Q: What does DFT (r2SCAN) give for cubic TiFe4Au (F-43m)?
A: The plasma frequency is 3.42 eV, the vF,rms is 3.74 ×10⁵ m/s, the resistivity–mean free path product (ρλ) is 20.7 ×10⁻¹⁶ Ω m² and the degree of transport spin polarisation is 63 %.

Task: estimate the DFT (r2SCAN) result for hexagonal SrZnGe (P63/mmc).
Answer: reflectivity at 450 nm 34 %, reflectivity at 550 nm 51 %, reflectivity at 633 nm 50 % and reflectivity at 650 nm 50 %

As measured, Ag2HgI4 (P-42m) has a volume of 36.41 Å³/atom (diffraction).
Task: estimate the r2SCAN+rVV10 result for tetragonal Ag2HgI4 (P-42m).
Answer: average volume per atom 36.6 Å^3/atom

Task: estimate the DFT (r2SCAN) result for rhombohedral Pd12CuAu6 (R-3).
Answer: Pd 4d projected DOS at the Fermi level (states/eV per Pd atom) 1.02, Cu 3d projected DOS at the Fermi level (states/eV per Cu atom) 0.26 and Au 5d projected DOS at the Fermi level (states/eV per Au atom) 0.20

Task: estimate the DFT (r2SCAN) result for cubic HfTaV4 (F-43m).
Answer: electronic DOS at the Fermi energy 1.48 per eV per atom

Q: What does DFT (r2SCAN) give for hexagonal Y3Rh2IrZn3 (P-62m)?
A: The width of the hyperbolic region is 0.00 eV and the absorptive part ε2 of the interband dielectric function averaged from 800 to 2500 nm is 42.

Q: What does hybrid DFT (HSE06) give for MnAl2I8 (C2/m)?
A: The calculated min. direct gap is 3.68 eV and the calculated electronic band gap Eg with SOC included is 3.43 eV.

Task: estimate the DFT (r2SCAN) result for tetragonal YNiRh2B (P4/mmm).
Answer: imaginary part of the interband dielectric function at 0.5 eV 7.6, imaginary part of the interband dielectric function at 0.75 eV 18, imaginary part of the interband dielectric function at 1 eV 22, imaginary part of the interband dielectric function at 1.25 eV 31, imaginary part of the interband dielectric function at 1.5 eV 32 and imaginary part of the interband dielectric function at 2 eV 35